Crystal, Space group, Case, Functional, Remark, Result, experimental value
ZnAu2SiTe4, I-4, -, HSE, -, energy of formation -0.21 eV/atom, -
Li4Ta7PoO22, R-3, -, r²SCAN, -, density 7.38 g/cm³; energy above competing phases 49 meV/atom; cohesive energy 6.47 eV/atom, -
B1 Mo1 Re2, Cmcm, -, r²SCAN, -, energy of formation -0.28 eV/atom, -
Ba2Mg2As2Se, R-3m, -, r²SCAN, -, shear modulus 32 GPa; Young's modulus 77 GPa, -
Cl32 Cs15 I16 Li1 Pd8, Cm, (10-1) face, r²SCAN, -, surface energy 0.10 J/m2, -
Cr4 Fe1 O8 Zn1, F-43m, (110) face, r²SCAN, may be polar, surface energy 1.61 J/m2, -
Al1 Ba2 Na1 O4, P213, -, r²SCAN, -, density 4.89 g/cm³; energy above competing phases 96 meV/atom; cohesive energy 5.21 eV/atom, -
Hf2 Mg1 N4 Ti1, P4/mmm, -, r²SCAN, -, volume 10.8 Å³/atom, -
SrMnGe, P4/nmm, -, r2SCAN+rVV10, -, largest atomic moment 4.00 μB; magnetisation 0.00 T; lead of parallel spins over the best other order -288 meV per magnetic atom, "ordered moment = 3.29 μB (for Mn, at a low temperature, by neutron diffraction)"
K1 Pr1 Se2, R-3m, (0001) face, r2SCAN+rVV10, -, surface energy 0.57 J/m2, -
O1 Ru1 Zr6, P-1, (1-11) face, r²SCAN, -, work function 3.09 eV, -
In12 P1 Sn10 Te23 Y2, Imm2, -, r2SCAN+rVV10, -, net moment 0.00 μB/atom, -
hafnium oxide (HfO2), Pbcn, (021) face, r²SCAN, -, surface energy 1.61 J/m2, -
Na6 S8 Sb1 Ta1, P-4, -, r2SCAN+rVV10, -, bulk modulus 27 GPa, -
Br3 Ga2 P1, I-42d, -, HSE, -, theoretical least direct gap 3.09 eV, -
Al3 Li1 P2 Te2, P-4m2, face: (0 0 1), r2SCAN+rVV10, with most of the surface rearranged, share of the equilibrium shape on {001} 45 %, -